Q: What does G0W0+BSE give for Mg3ZnO4 (Pm-3m) (-4.5% axial strain in the [111] direction)?
A: The n_BSE(589 nm) is 1.805.

Q: What does r²SCAN+rVV10 give for Cs4Sn3PbSb4 (P3m1) ((10-10) biaxial strain, ε = -2.4%)?
A: The computed minimum vertical band gap is 0.521 eV.

Task: estimate the HSE06 hybrid DFT result for Ba3Sr3As2PBr3 (Cm) (+1.2% biaxial strain in the (010) plane).
Answer: computed minimum vertical band gap 2.095 eV

Q: What does r2SCAN meta-GGA give for CuZn6 (Fm-3m)?
A: The cell volume per atom is 14.7 Å³ per atom.

Q: What does WC give for AcBr2I (Cmcm) (+3% axial strain in the [010] direction)?
A: The computed minimum vertical band gap is 2.849 eV.

In experiments on Al0.5In0.5N (alloy, wurtzite, P63mc), the optical gap is 2.56 eV (film, sputtered on sapphire, degenerate n-type 10^20-10^21 cm-3, Burstein-Moss shifted).
Task: estimate the HSE03 result for InAlN2 (Pmc2_1) ((010) biaxial strain, ε = -1.6%).
Answer: computed E_gap 2.35 eV

Task: estimate the HSE06 hybrid DFT result for LiNaZnS2 (C2/c).
Answer: formation energy from the elements -1.14 eV per atom

Task: estimate the r²SCAN+D3(BJ) result for Al2SeSTe (Cc) (in the Ga2SeSTe lattice).
Answer: computed E_gap 3.03 eV

Q: What does DFT-LDA give for Ti3Cu2 (I4/mmm) (at 8 GPa)?
A: The electronic density of states near the Fermi level (within about 0.2 eV) is 0.932 states/eV per atom.

Q: What does PET-OMat-S (machine-learned potential) give for AlNb4 (C2/m)?
A: The cell volume per atom is 17.9 Å³ per atom.

Task: estimate the r2SCAN meta-GGA result for Cd3HgTe4 (R3m) (remark: without LO-TO splitting).
Answer: top zone-centre optical mode 154 cm^-1

Task: estimate the BLYP result for Si3CGe2 (I-4m2).
Answer: cell volume per atom 18.4 Å³ per atom

Task: estimate the HSE06 hybrid DFT result for gamma-Ge3N4 (Fd-3m).
Answer: computed E_gap 3.47 eV

Experimentally, Ti3AlC (Pm-3m) has a shear modulus of 83.4 GPa (powder) and a Young's modulus of 208.9 GPa (powder).
Task: estimate the PET-OMAD-S (machine-learned potential) result for Ti3AlC (Pm-3m).
Answer: modulus of rigidity (Hill average) 91.84 GPa, E_VRH 228.5 GPa, C11 308.2 GPa, C12 68.88 GPa, C44 76.86 GPa and highest Gamma-point phonon wavenumber of the calculated cell 710.9 cm^-1

Q: What does GGA-PBEsol give for ZrNbAlC (P-6m2)?
A: The incompressibility is 160 GPa.

Task: estimate the r2SCAN meta-GGA result for Ga2B2AsBi3 (C2).
Answer: unit cell dimension a 12.51 Å, lattice parameter b 5.819 Å, c 5.773 Å, mass per unit volume 7.604 g/cm3, mean nearest-neighbour (NN) spacing 2.317 Å and cell angle beta (conventional cell) 116.3 degrees

Q: What does HISS+SOC give for VPd2Au (P4/mmm) (-1.5% uniaxial strain along [100])?
A: The computed E_gap is 0.00 eV.

Task: estimate the AM05 result for CdSiF6 (R-3) (remark: without LO-TO splitting).
Answer: top zone-centre optical mode 721 cm^-1

Q: What does DFT-LDA give for AsSBr (P-1) (remark: doubtful)?
A: The conduction-band effective mass is 0.37 mₑ.

Task: estimate the r2SCAN meta-GGA result for NaLiCa2AsP (Pm) (superlattice with a 2 + 2 repeat).
Answer: computed E_gap 2.05 eV

Task: estimate the PET-OMat-S (machine-learned potential) result for YInSc2Al2N6 (Cm).
Answer: formation energy from the elements -1.19 eV per atom

Q: What does PET-OMat-S (machine-learned potential) give for Cs2Rb2NaAg3S4 (Fmm2)?
A: The formation energy from the elements is -0.72 eV per atom.

Task: estimate the GGA-PBEsol result for Sr2ScO3Cl (P4/nmm).
Answer: orientationally averaged effective hole mass (harmonic average) 1.697 mₑ, modulus of rigidity (Hill average) 46.26 GPa, E_VRH 116.4 GPa, C11 158.3 GPa and C12 70.28 GPa

Q: What does WC give for InZnGa6 (P4/mmm) (remark: doubtful: it includes the strain energy of another functional's geometry)?
A: The formation energy from the elements is 0.05 eV per atom.